Calculated properties

MS-PBEl gives monoclinic Cd4SnGe3As8 (C2, no. 5) a cell volume per atom of 26.5 Å³ per atom. DFT-PBEsol predicts that monoclinic Sn3Ge3Se4Te2 (Cm, no. 8) has a cell volume per atom of 25.6 Å³ per atom. MACE-MPA-0 (machine-learned potential) gives orthorhombic NiCu (Pnma, no. 62) a cell volume per atom of 11.4 Å³ per atom. DFT-r2SCAN gives monoclinic RuBiAs (P2_1/c, no. 14) a cell volume per atom of 21.2 Å³ per atom. DFT-r2SCAN predicts that tetragonal Nb2Fe (I4/mmm, no. 139) has a cell volume per atom of 16.0 Å³ per atom. DFT-r2SCAN gives orthorhombic ordered Ga0.2Al0.8N (Imm2, no. 44) a cell volume per atom of 10.6 Å³ per atom. DFT-PBEsol gives Y2C electride (R-3m) a cell volume per atom of 22.3 Å³ per atom. In the lab, Y2C (R-3m) shows a volume of 22.71 Å³/atom (diffraction). r²SCAN+D3(BJ)-ATM gives monoclinic CuI2Br (P2_1/m, no. 11) a cell volume per atom of 31.7 Å³ per atom.